First-principles data

Q: What does PET-OMAD-S (machine-learned potential) give for La2O3 (R-3)?
A: The volume is 18.9 Å³/atom.
When La2O3 (Ia-3) is measured, the volume is 18.62 Å³/atom (diffraction).

Q: What does r2SCAN+rVV10 give for MoRu2Ni (P4/mmm)?
A: The volume is 13.1 Å³/atom.

Q: What does r2SCAN meta-GGA give for HfVN2 (I41/amd) (remark: not the ground state)?
A: The volume is 10.7 Å³/atom.

Task: estimate the rVV10 result for 1T-TaS2 (+2.4% [11-20] uniaxial strain).
Answer: volume 20.2 Å³/atom
In the lab, unstrained TaS2 (Fmm2) shows a volume of 35.06 Å³/atom (diffraction).

Task: estimate the HSE06 hybrid DFT result for AuCd5 (P-62m).
Answer: volume 20.5 Å³/atom

Q: What does r2SCAN meta-GGA give for ZnSe (P63/mmc)?
A: The volume is 19.0 Å³/atom.
As measured, ZnSe (F-43m) has a volume of 22.55 Å³/atom (diffraction).

Task: estimate the PET-OMAD-S (machine-learned potential) result for CdZn2S3 (Cc).
Answer: volume 20.9 Å³/atom

Q: What does HSE06 hybrid DFT give for Nb3Au (Pm-3n) (-1.5% biaxial strain in the (111) plane)?
A: The volume is 17.4 Å³/atom.
When unstrained Nb3Au (Pm-3n) is measured, the volume is 17.66 Å³/atom (diffraction).

Q: What does PET-OMat-S (machine-learned potential) give for ZrNbIn (I4mm)?
A: The volume is 21.0 Å³/atom.

Task: estimate the r2SCAN meta-GGA result for YNi4Al (Cmmm).
Answer: volume 13.8 Å³/atom

Task: estimate the r2SCAN meta-GGA result for BaTiO3 (P21/m).
Answer: volume 17.8 Å³/atom
As measured, BaTiO3 (R3m) has a volume of 12.85 Å³/atom (diffraction).

Task: estimate the HISS result for ferroelectric LiNbO3.
Answer: volume 10.4 Å³/atom
Measurements on it find a volume of 10.62 Å³/atom (293 K, diffraction).

Task: estimate the vdW-DF3-opt2 result for Li2PbGeS4 (I-42m).
Answer: volume 20.8 Å³/atom

Task: estimate the r2SCAN+D3(BJ)-ATM result for Rb2H2Te (C2/c).
Answer: volume 30.4 Å³/atom

Task: estimate the GGA-PBEsol result for Ba2ZrMnO6 (Fm-3m) (remark: not the ground state).
Answer: volume 12.9 Å³/atom

Q: What does DFT-LDA give for CaScZnGa (F-43m)?
A: The volume is 19.6 Å³/atom.

Task: estimate the WC result for ordered Mg0.25Zn0.75O (P-43m) (-4.5% [001] uniaxial strain).
Answer: volume 11.9 Å³/atom

Q: What does r2SCAN meta-GGA give for NbPtTl (F-43m)?
A: The volume is 20.7 Å³/atom.

Task: estimate the rVV10 result for C2INO (P-1).
Answer: volume 20.4 Å³/atom

Task: estimate the DFT-LDA result for Rb2NaGaI4 (P2/m) (at 2 GPa).
Answer: volume 34.5 Å³/atom

Q: What does GGA-PBEsol give for AlTaO4 (F-43m)?
A: The volume is 23.8 Å³/atom.
Measurements on AlTaO4 (C2/m) find a volume of 11.73 Å³/atom (diffraction).

Q: What does HSE06 hybrid DFT give for MgNi2Ga (P4/mmm)?
A: The volume is 12.9 Å³/atom.

Q: What does HSE06 hybrid DFT give for Y2NBi (P4/nmm) (+2% isotropic strain within the (110) plane)?
A: The volume is 24.1 Å³/atom.

Task: estimate the HISS+SOC result for B3PSb2 (P3m1).
Answer: volume 15.5 Å³/atom